Computed values

Ca3IrO6 in P2_1/c
functional: DFT (r2SCAN)
atomic volume: 12.8 Å^3/atom

TbNbO4 (terbium niobate) in P2/c
functional: DFT (r2SCAN)
atomic volume: 14.9 Å^3/atom
measured: TbNbO4 (C2/c): volume 12.99 Å³/atom (296 K, diffraction)